Computed values

## Sc5N4 (space group R-3m), neutral N vacancy (site 1 of 2), 36-atom cell
HISS results
density of states within about 0.4 eV of the Fermi level: 0.310 states/eV per atom

## Au3NbTe4 (space group P-43m, cubic), Te-site Bi, on 1 of 16 sublattice sites
r2SCAN+rVV10+SOC results
remark: doubtful: it includes the strain energy of another functional's geometry
substitution energy: 1.22 eV

## VRuFePt (space group Pmmm, orthorhombic), neutral Fe-on-Ru antisite, periodic cell with 32 atoms
r2SCAN results
remark: doubtful
density of states within about 0.4 eV of the Fermi level: 0.705 states/eV per atom
spin polarisation near the Fermi level: -51.45 %
net spin moment of the cell: 20.63 μB
largest spin moment on one atom: 3.114 μB

## Ba2LaRuO6 (space group P-1), Lu substituting for Ba, 25% Lu
HSE06 results
remark: not the ground state; doubtful
computed widest gap near the Fermi level: 1.312 eV

## CrWN2 (space group Cm, monoclinic), Cr-site In, on 1 of 8 sublattice sites
HSE06 results
remark: doubtful: it includes the strain energy of another functional's geometry
substitution energy: 2.82 eV

## Pb7SSe5Te (space group Cm, monoclinic), neutral Se vacancy (site 1 of 5), vs. pure elements, 42 atoms/cell
r2SCAN results
formation energy: 2.58 eV

## YPd4Sb2 (space group P42/mnm), neutral Pd vacancy, 28-atom cell, from the pure elements
r2SCAN results
formation energy: 0.96 eV

## Sr2Ni3(10-10) surface (space group P-3m1, trigonal), 10.5 Å slab
vdW-DF-cx results
work function: 3.01 eV

## InAlBP3(010) surface (space group Imm2, orthorhombic), 7.4 Å slab
SevenNet-l3i5+D3(BJ) (machine-learned potential) results
surface energy: 0.95 J/m2

## Ti5Al2N3 (space group R-3m, rhombohedral), neutral Al-on-Ti antisite (site 2 of 3), vs. pure elements, 40 atoms/cell
r2SCAN results
formation energy: 2.05 eV

## NiAg5Au2In16 (space group I222, orthorhombic)
r2SCAN results
density of states within about 0.4 eV of the Fermi level: 0.366 states/eV per atom
energy of mixing from Ag3AuIn8 and Ni3AuIn8 in the Ibam structure: 7.012 meV/atom

## ScPt, (110)-oriented slab, around 14 angstroms thick, outermost platinum swapped out for palladium
GAM results
density of states within about 0.2 eV of the Fermi level: 0.721 states/eV per atom

## TaIrCoAl (space group P4mm, tetragonal), Ta-site Nb, on 1 of 8 sublattice sites
r2SCAN results
substitution energy: 0.08 eV

## Zr8Cu2FeNi (space group P422, tetragonal)
OFR2 results
remark: doubtful: it includes the strain energy of another functional's geometry
energy of mixing from Zr4CuNi and Zr4CuFe in the I422 structure: -0.400 meV/atom

## La2PtCu3Al4 (space group C222), Pb substituting for Al (site 2 of 3), 1 in 12
r2SCAN+rVV10 results
density of states within about 0.4 eV of the Fermi level: 0.571 states/eV per atom

## oP10-iron tetraboride, Fe-site Ni, on 1 of 8 sublattice sites
HSE06 results
substitution energy: 0.56 eV

## Zr3InC (space group Pm-3m), Nb substituting for Zr, 16.7% Nb
LDA results
density of states within about 0.4 eV of the Fermi level: 0.572 states/eV per atom

## Zr2TaTiO8 (space group C222)
r2SCAN results
density: 5.507 g/cm³
mean distance to the nearest neighbour: 2.007 Å
lattice constant a: 5.620 Å
lattice constant b: 10.30 Å
lattice constant c: 5.615 Å
mean distance from Zr to its 6 nearest neighbours: 2.090 Å

## KFeMo2O8(10-10) surface (space group P-3m1, trigonal), 14.8 Å slab
PBEsol results
electron affinity: 5.31 eV

## Co2Pt(110) surface (space group I4/mmm, tetragonal), 7.4 Å slab
HISS results
computed band gap: 0.00 eV

## MgPtPdAg (space group Pmmm, orthorhombic), neutral Mg vacancy, vs. pure elements, 32 atoms/cell
HSE06 results
remark: doubtful: it includes the strain energy of another functional's geometry
formation energy: 3.39 eV

## YRuPdSi2 (space group I-4m2, tetragonal), Si-site Pb, on 1 of 10 sublattice sites
r2SCAN results
substitution energy: 2.53 eV

## L12 CrPt3 (space group Pm-3m), Al substituting for Pt, 1 in 24
HSE03 results
remark: doubtful
net spin moment of the cell: 25.84 μB

## Rh5CuAl4(110) surface (space group P4/mmm, tetragonal), 4.2 Å slab
HSE06 results
density of states within about 0.2 eV of the Fermi level: 0.387 states/eV per atom

## Ta8Nb(110) surface (space group I4/mmm, tetragonal), 7.0 Å slab
MACE-MPA-0 (machine-learned potential) results
surface energy: 2.26 J/m2

## MgZrN2(110) surface (space group I4_1/amd, tetragonal), 11.0 Å slab
HSE06 results
surface energy: 2.77 J/m2

## Sr2PdAg (space group Fm-3m), (110) surface, 10.6 Å film
HISS results
work function: 2.43 eV

## Zr5C4N(010) surface (space group Immm, orthorhombic), 4.6 Å slab
r2SCAN results
work function: 2.63 eV

## ordered Ga0.875Al0.125As (space group Fmm2, orthorhombic)
PBEsol results
computed widest gap near the Fermi level: 0.600 eV
computed gap between filled and empty levels: 0.600 eV

## C54 RuAl2(010) surface, 6.0 Å slab
HSE06 results
computed band gap: 0.00 eV
measured: bulk RuAl2 (Fddd): band gap = 0.3 eV (polycrystal, 95% dense, Arrhenius fit of resistivity above 500 K)

## HfZrCS (space group P-3m1, trigonal)
PBEsol results
density of states within about 0.4 eV of the Fermi level: 0.209 states/eV per atom

## Sr3ScFe2O9 (space group P-3m1, trigonal), Sr-site Ba (site 2 of 2), on 1 of 9 sublattice sites
HSE06 results
remark: doubtful: it includes the strain energy of another functional's geometry
substitution energy: 0.27 eV